Volume, by material and method

KAg2PS4 (I-42m)
- calculated, LDA: 20.95 Å³/atom
- calculated, PBE: 23.43 Å³/atom
- calculated, HSE06: 23.2 Å³/atom
- experiment: 22.56 Å³/atom (diffraction)

C3H8N10O4 (P-1)
- calculated, r²SCAN+rVV10: 9.09 Å³/atom
- experiment: 9.96 Å³/atom (163 K, diffraction)

Cu6Hg3As4S12 (R3)
- calculated, r2SCAN: 20.46 Å³/atom
- calculated, PBE: 21.26 Å³/atom
- calculated, HSE06: 20.78 Å³/atom
- experiment: 20.43 Å³/atom (diffraction)

CsNp(SO4)2 (P21/c)
- calculated, r2SCAN: 15.43 Å³/atom
- calculated, r²SCAN+U: 15.46 Å³/atom
- experiment: 15.29 Å³/atom (296 K, diffraction)

C14H8Cl2 (P-1)
- calculated, r²SCAN+rVV10: 10.41 Å³/atom
- experiment: 11.11 Å³/atom (293 K, diffraction)

Na2Mn3Cl8 (R-3m)
- calculated, PBE: 24.7 Å³/atom
- calculated, r2SCAN: 23.98 Å³/atom
- calculated, HSE06: 24.54 Å³/atom
- experiment: 24.19 Å³/atom (diffraction)

LiF (Fm-3m)
- calculated, r2SCAN: 7.94 Å³/atom
- calculated, PBEsol: 8.018 Å³/atom
- calculated, PBE0: 8.05 Å³/atom
- experiment: 8.17 Å³/atom (diffraction)

C12H26Cl4N2O2Pt (P-1)
- calculated, r²SCAN+rVV10: 10.18 Å³/atom
- experiment: 10.80 Å³/atom (293 K, diffraction)